| formula | symmetry | system | functional | result | experiment |
|---|---|---|---|---|---|
| Mo3Se2Te6W | P3m1 | (0001) plane strained biaxially by -1.2% | r2SCAN+rVV10 | hole eff. mass (directional harmonic avg.) 0.726 m0; strain energy 3.806 meV/atom; average in-plane stress (tensile positive) -2.133 GPa | - |
| GaIn7Se4Te4 | Pm | under uniaxial strain of -2% in the [100] direction | PBE0@PBE | calculated VBM–CBM gap 1.43 eV | - |
| tetragonal lithium indate | - | (001) plane strained biaxially by +1.2% | PBEsol | strain perpendicular to the (001) plane -1.755 % | - |
| rock-salt RbF | Fm-3m | -1% biaxial strain in the (110) plane | PET-MAD-S 1.6 (machine-learned potential) | V/N 22.0 Å³ per atom | unstrained RbF (Fm-3m): volume = 22.43 Å³/atom (diffraction) |
| zirconium(IV) telluride (ZrTe2) | P-3m1 | - | LDA+SOC | density of states within about 0.2 eV of the Fermi energy 0.357 states/eV per atom; avg. Fermi velocity vF 5.075 10⁵ m/s | - |
| C4CrTaV2 | C2/m | - | PBEsol | avg. NN distance at the Cr site (6 neighbors) 2.092 Å | - |
| BiO6Sn2Ta | R-3 | - | PBEsol | hole eff. mass (directional harmonic avg.) 0.554 m0 | - |
| Pt2IrAg | C2/m | - | PBEsol | avg. NN distance at the Pt site (12 neighbors) 2.775 Å | - |